CrSiTe3 [R-3] was studied in HISS, where its theoretical electronic band gap equals 1.04 eV. Experiment gives CrSiTe3 (R-3) a band gap of 0.4 eV (layered rhombohedral R-3, single crystal, 300 K, UV-visible absorption).